Calculated properties

Compound  Symmetry  expt.  Functional  Remark  Result
rubidium hexabromotitanate(IV)  Fm-3m, cubic  -  HSE06  -  theoretical minimum vertical gap between the valence and conduction bands 2.63 eV
alpha-lithium iodate  -  band gap 4.0 eV (room-temperature experimental gap)  HSE06  -  theoretical minimum vertical gap between the valence and conduction bands 5.22 eV; theoretical energy gap including spin-orbit interaction 5.04 eV
SiO(OH)F  P212121  -  r2SCAN+rVV10  -  theoretical minimum vertical gap between the valence and conduction bands 6.95 eV
Cs2AgScCl6  Fm-3m  -  HSE06  -  theoretical minimum vertical gap between the valence and conduction bands 4.98 eV
LiBeBO3  C222  -  HSE06  -  theoretical minimum vertical gap between the valence and conduction bands 8.77 eV
LuInN2  I41/amd, tetragonal  -  HSEsol  -  theoretical minimum vertical gap between the valence and conduction bands 2.44 eV; density ρ 10.36 g/cm3
KAgS  P63/mmc, hexagonal  -  HSE06  -  theoretical minimum vertical gap between the valence and conduction bands 1.44 eV
LaCuS2  P21/c  -  PBE  -  theoretical minimum vertical gap between the valence and conduction bands 1.19 eV
silver carbonate  P1, triclinic  -  HSE06  -  theoretical minimum vertical gap between the valence and conduction bands 1.94 eV
Si2N3H  Cmc21  -  HSE06  -  theoretical minimum vertical gap between the valence and conduction bands 6.77 eV
Cs2P4S11  P1, triclinic  -  HSE06  -  theoretical minimum vertical gap between the valence and conduction bands 3.29 eV
cesium triiodide  Cmcm, orthorhombic  CsI3 (Pnma): band gap 1.79 eV (single crystal)  PBE  -  theoretical minimum vertical gap between the valence and conduction bands 1.13 eV
ZnIn2Te2Se2  C2, monoclinic  -  HSE06  -  theoretical minimum vertical gap between the valence and conduction bands 1.48 eV
GeSiC2  I-42d  -  HSEsol  -  theoretical minimum vertical gap between the valence and conduction bands 2.28 eV; density ρ 4.75 g/cm3; E_compound − E_competing phases 175 meV per atom
Ru2P2O7  P-31m, trigonal  -  HSE06  -  theoretical minimum vertical gap between the valence and conduction bands 2.17 eV
HoNiSb  F-43m  -  PBE  4f levels left out  theoretical minimum vertical gap between the valence and conduction bands 1.16 eV